PBE gives SrPbLa4O8 (space group Amm2) a formation energy of -2.88 eV/atom. LDA gives monoclinic ordered In1.5Al0.5O3 (space group Cm) (remark: doubtful: it includes the strain energy of another functional's geometry) a formation energy of -2.07 eV/atom. PBEsol gives orthorhombic CdBiS2Cl (space group Pnma) a formation energy of -0.67 eV/atom. PET-OMAD-S (machine-learned potential) predicts that rhombohedral Ir4Cd (space group R-3m) has a formation energy of 0.12 eV/atom. As measured, HfO2 (monoclinic, P21/c) has a formation enthalpy of -1113 kJ/mol (298 K). TPSS gives orthorhombic HfO2 (space group Pca2_1) (remark: doubtful: it includes the strain energy of another functional's geometry) a formation energy of -3.60 eV/atom. In experiments on GeO2 (P42/mnm), the formation enthalpy is -580.1 kJ/mol (298.15 K). LAK gives argutite (GeO2) (remark: doubtful: it includes the strain energy of another functional's geometry) a formation energy of -1.87 eV/atom. PET-MAD-S 1.6 (machine-learned potential) gives monoclinic VMo3S8 (space group Pm) (remark: doubtful: it includes the strain energy of another functional's geometry) a formation energy of -0.83 eV/atom. PBE+D3(BJ) predicts that 4H(b)-TaSe2 has a formation energy of -0.81 eV/atom. optB88-vdW gives orthorhombic PbSiGeC (space group I2_12_12_1) (remark: doubtful: it includes the strain energy of another functional's geometry) a formation energy of 0.59 eV/atom. PET-OMat-S (machine-learned potential) predicts that hexagonal ordered Ta0.5Nb0.5C (space group P-6m2) has a formation energy of -0.41 eV/atom. In experiments on ZrO2 (phase not stated), the formation enthalpy is -1090 kJ/mol (298 K). r2SCAN predicts that tetragonal ZrO2 (space group P4_2/nmc) (remark: doubtful: it includes the strain energy of another functional's geometry) has a formation energy of -3.78 eV/atom. PBEsol predicts that HfTi2N2O (space group I4mm) has a formation energy of -2.13 eV/atom. PBEsol gives NaGdSSe (space group R3m) a formation energy of -1.78 eV/atom. PET-OMat-S (machine-learned potential) gives monoclinic ordered Sn0.5Ge0.5Si2N4 (space group Pm) a formation energy of -0.64 eV/atom. PET-OMat-S (machine-learned potential) predicts that a two-dimensional crystal of alpha-TiCl3 (space group R-3) (1 layer) (remark: doubtful: it includes the strain energy of another functional's geometry) has a formation energy of -1.81 eV/atom. PBEsol gives trigonal CrSeTe (space group P3m1) (remark: doubtful: it includes the strain energy of another functional's geometry) a formation energy of -0.30 eV/atom. r2SCAN predicts that monoclinic ordered Hf0.125Zr0.875N (space group C2/m) has a formation energy of -1.94 eV/atom. PBEsol predicts that monoclinic ordered In0.5Ga0.5AlO3 (space group Pm) has a formation energy of -2.37 eV/atom. SevenNet-l3i5 (machine-learned potential) gives MgCdS2 (space group P4/mmm) a formation energy of -0.93 eV/atom. LDA gives rhombohedral NbSTe (space group R3m) (remark: doubtful: it includes the strain energy of another functional's geometry) a formation energy of -0.79 eV/atom. SevenNet-l3i5+D3(BJ) (machine-learned potential) gives monoclinic ordered In0.25Al0.75As0.75Sb0.25 (space group Cm) a formation energy of -0.27 eV/atom. PET-OMat-S (machine-learned potential) gives Ta2WCo9 (space group R3m) a formation energy of -0.20 eV/atom. PET-MAD-S 1.6 (machine-learned potential) gives orthorhombic GaAl5Sb5As (space group Pmm2) a formation energy of -0.30 eV/atom. PBEsol predicts that rhombohedral ordered In0.6Al0.4P (space group R3m) (remark: doubtful: it includes the strain energy of another functional's geometry) has a formation energy of -0.32 eV/atom. r2SCAN predicts that Mg2ZnSi2 (space group P2/c) has a formation energy of 0.10 eV/atom. PBE predicts that orthorhombic BAl2InSb2As2 (space group Amm2) (remark: doubtful: it includes the strain energy of another functional's geometry) has a formation energy of 0.05 eV/atom. Experimentally, SnTe (Fm-3m) has a formation enthalpy of -61.1 kJ/mol (cubic). r2SCAN gives rock-salt SnTe (space group Fm-3m) (remark: doubtful: it includes the strain energy of another functional's geometry) a formation energy of -0.25 eV/atom. PBE gives monoclinic Cs2BiSbO4 (space group C2) a formation energy of -1.41 eV/atom. r2SCAN+D3(BJ) predicts that a two-dimensional crystal of monoclinic ordered Sn0.5Ge0.5S0.5Se1.5 (space group Pm) (1 layer) has a formation energy of -0.24 eV/atom. PET-OMat-S (machine-learned potential) predicts that orthorhombic HfVSi4 (space group Amm2) has a formation energy of -0.40 eV/atom. rev-vdW-DF2 gives InSbSeTe2 (space group R3m) a formation energy of -0.25 eV/atom. r2SCAN gives defect chalcopyrite CdIn2Se4 (space group I-4) (remark: doubtful: it includes the strain energy of another functional's geometry) a formation energy of -0.73 eV/atom.